First-principles data

1. MgZn₅S₂Te₄ (space group P3m1): DFT (PBEsol) (remark: without LO-TO splitting) highest optical phonon frequency at Γ 320 cm-1
2. SrRuGa (space group P4/nmm): MS-B86bl formation enthalpy -0.23 eV per atom
3. Li2SnF6 (space group P-31m): hybrid DFT (HSE06) calculated VBM–CBM gap 7.82 eV
4. delafossite PdCoO₂, +1.5% axial strain in the [1-100] direction: MACE-MPA-0 (machine-learned potential) (remark: without LO-TO splitting) highest optical phonon frequency at Γ 518 cm-1 [measured: unstrained PdCoO2 (delafossite, R-3m): highest zone-centre phonon = 730 cm⁻¹ (single crystal)]
5. BaSr₃AsBiO (space group I4mm): hybrid DFT (HSE06) mean atomic volume 31.0 Å³/atom
6. YCu₃Ga₂ (space group Cmmm): OFR2 density of electronic states g(E) within roughly 0.2 eV on either side of the Fermi level 0.349 states/eV per atom
7. tungstenite (WS₂) (space group P6₃/mmc), +2% biaxial (0001) strain at constant perpendicular cell length: HSE06+D3(BJ) calculated smallest valence-to-conduction band gap at the same k-point 1.966 eV [measured: WS2 (P63/mmc): smallest direct gap = 1.97 eV (roughly, as the A exciton's energy, at an unstated temperature, by spectroscopic ellipsometry, on exfoliated multilayer flakes)]
8. ZrSSe (space group P-3m1), in the PtSSe lattice: vdW-DF3-opt2 density of electronic states g(E) within roughly 0.2 eV on either side of the Fermi level 0.156 states/eV per atom
9. MoRu₂Ni (space group P-6m2), pressurized to 6 GPa: r²SCAN+rVV10 mean atomic volume 13.1 Å³/atom
10. WNbRuNi (space group Pmmm): HISS mean atomic volume 14.1 Å³/atom
11. IrBiS (space group P213): DFT (r2SCAN) incompressibility 138 GPa
12. Cd2HgMgSSe3 (space group Pm): DFT (LDA) directionally averaged hole effective mass (harmonic mean) 0.177 m_0, ΔH_mix relative to Cd₃MgSSe₃ (Pm) and Hg₃MgSSe₃ (Pm) 3.041 meV per atom
13. Cu3N (space group Pm-3m): PET-OMat-S (machine-learned potential) (remark: without LO-TO splitting) highest optical phonon frequency at Γ 640 cm-1 [measured: Cu3N (cubic anti-ReO3, Pm-3m): highest zone-centre phonon = 629.1 cm⁻¹ (film, FTIR reflectivity and transmissivity)]
14. Si3GeSn2 (space group P3m1), -2.25% biaxial strain in the (0001) plane: vdW-DF3-opt2 mean atomic volume 24.6 Å³/atom
15. KRb₃Pd₂H₄ (space group Amm2), -1.6% axial strain in the [010] direction: hybrid DFT (HSE06) distance from Pd to its farthest first-shell neighbor 1.710 angstrom, mean transverse normal strain 0.321 %
16. BeZn₃S₂Se₂ (space group Amm2): PET-OMAD-S (machine-learned potential) (remark: without LO-TO splitting) highest optical phonon frequency at Γ 486 cm-1
17. Sr4TeSe3 (space group R-3m): SevenNet-l3i5 (machine-learned potential) incompressibility 38 GPa
18. TaPt₂ (space group Cmcm), under +3% shear between [001] and [100]: DFT (r2SCAN) (remark: without LO-TO splitting) highest optical phonon frequency at Γ 181 cm-1
19. BeZn₄Se₅ (space group I-4): DFT (r2SCAN) formation enthalpy -0.86 eV per atom
20. Ba₃FeBi₂O₉ (space group P-3m1): PET-OMat-S (machine-learned potential) G_H 65.08 GPa, Hill-averaged Young's modulus 164.0 GPa, stiffness matrix element C11 199.2 GPa, stiffness matrix element C12 71.73 GPa, stiffness matrix element C13 70.71 GPa, stiffness matrix element C33 201.1 GPa
21. CsZnGaF₆ (space group P312): hybrid DFT (HSE06) electron effective mass m* 0.54 m_0
22. Pd₂AgAu (space group P2/m): DFT (PBEsol) transverse elastic wave velocity in the polycrystal 1.984 km s⁻¹, θ_D from the mean sound velocity 266.2 K
23. V₆RuCo (space group Pm-3): optPBE-vdW density of electronic states g(E) within roughly 0.2 eV on either side of the Fermi level 0.908 states/eV per atom
24. Zn2HfSiO6 (space group R3): r²SCAN+D3(BJ)-ATM directionally averaged hole effective mass (harmonic mean) 3.008 m_0